Calculated properties

Nb<sub>5</sub>Ni [Cmmm], at 10 GPa | PET-MAD-S 1.6 (machine-learned potential) | cell volume per atom 15.8 Å3/atom [measured: Nb5Ni (Fd-3m) at ambient pressure: volume 16.44 Å³/atom (diffraction)]
cubic CaSiO<sub>3</sub> perovskite, ε<sub>biax</sub> = +4.5% in the (110) plane | optPBE-vdW | cell volume per atom 10.1 Å3/atom [measured: unstrained CaSiO3 (P-1): volume 13.36 Å³/atom (diffraction)]
Cd<sub>2</sub>PbSe<sub>2</sub>S<sub>2</sub> [Fmm2] | LAK | cell volume per atom 30.3 Å3/atom
Mg<sub>5</sub>TiSn<sub>2</sub> [C222] | HSE06 | cell volume per atom 21.3 Å3/atom
TaN [Cmcm] | rev-vdW-DF2 | cell volume per atom 10.8 Å3/atom [measured: TaN (P6/mmm): volume 11.31 Å³/atom (diffraction)]
Si<sub>6</sub>SnC<sub>2</sub>Ge<sub>3</sub> [Fmm2] | r2SCAN | cell volume per atom 18.6 Å3/atom
TiMo<sub>3</sub> [Cmcm] | PBEsol | cell volume per atom 15.2 Å3/atom
Bi<sub>4</sub>As<sub>2</sub>Se<sub>3</sub> [P-3m1], -1% axial strain in the [1-100] direction | SevenNet-l3i5+D3(BJ) (machine-learned potential) | cell volume per atom 27.1 Å3/atom
Sc<sub>2</sub>AlN<sub>3</sub> [I4/mmm], +0.75% axial strain in the [001] direction | GAM | cell volume per atom 10.8 Å3/atom
CaLa<sub>3</sub> [P-6m2] | PBEsol | cell volume per atom 35.9 Å3/atom
AgCuMgSnTe<sub>4</sub> [I-4] | MACE-MPA-0 (machine-learned potential) | cell volume per atom 32.6 Å3/atom
TiSn<sub>3</sub>O<sub>8</sub> [C222] | AM05 | cell volume per atom 13.7 Å3/atom
Sr<sub>2</sub>GaNbO<sub>6</sub> [I4/m] | MS1 | cell volume per atom 12.4 Å3/atom
Sc<sub>3</sub>LaAl<sub>8</sub> [P3m1] | MACE-MPA-0 (machine-learned potential) | cell volume per atom 19.4 Å3/atom
GaSnSe<sub>3</sub> [P-31m], ε<sub>biax</sub> = +1.5% in the (0001) plane | HSE06+D3(BJ) | cell volume per atom 25.0 Å3/atom
Ta<sub>6</sub>CN<sub>5</sub> [P-31m] | rSCAN | cell volume per atom 10.7 Å3/atom
Fe2CoNi3 [P2/m] | PBEsol | cell volume per atom 10.7 Å3/atom
Zr<sub>2</sub>Au<sub>3</sub>In<sub>2</sub> [R-3m] | SevenNet-l3i5 (machine-learned potential) (remark: doubtful: it relaxed to a cell whose proportions differ from the given one's by over 8%) | cell volume per atom 22.2 Å3/atom
ZnCdTe<sub>2</sub> [P3m1] | r²SCAN+rVV10 | cell volume per atom 34.5 Å3/atom
CdSe [R3m], -1% axial strain in the [1-100] direction | r2SCAN | cell volume per atom 28.8 Å3/atom [measured: unstrained CdSe (P63mc): volume 28.05 Å³/atom (diffraction)]
FeNi<sub>2</sub>Ge [Fm-3m] | HSE06 | cell volume per atom 11.8 Å3/atom
TaNbCN [Pmn21] | r2SCAN | cell volume per atom 10.9 Å3/atom
Bi2InSbTe6 [Cm] | r²SCAN+D3(BJ) | cell volume per atom 33.7 Å3/atom
Pt6ZnSb [Fm-3m] | SG4 | cell volume per atom 15.3 Å3/atom
La<sub>4</sub>Pt<sub>4</sub>Sb<sub>3</sub>As [Imm2] | r2SCAN | cell volume per atom 24.8 Å3/atom
SrAl<sub>2</sub>C<sub>2</sub> [P-3m1], ε<sub>biax</sub> = +2.4% in the (0001) plane | r2SCAN | cell volume per atom 14.7 Å3/atom
Hf<sub>3</sub>Se<sub>2</sub> [I4/mmm], +0.5% axial strain in the [110] direction | r²SCAN+D3(BJ) | cell volume per atom 21.1 Å3/atom
Mg<sub>2</sub>InGa<sub>3</sub>O<sub>8</sub> [R-3m] | PBEsol | cell volume per atom 11.0 Å3/atom
Cd<sub>2</sub>CuInSe<sub>4</sub> [Cm] | r2SCAN | cell volume per atom 26.7 Å3/atom
monoclinic H4 Rb4 S1 Se2 Te1 [Cm] | HSE06 | cell volume per atom 31.0 Å3/atom
rocksalt YS [Fm-3m] | PET-OMAD-S (machine-learned potential) | cell volume per atom 20.3 Å3/atom [measured: volume 20.65 Å³/atom (diffraction)]
HfNb2Ru3N6 [P312] | MACE-MPA-0 (machine-learned potential) | cell volume per atom 10.4 Å3/atom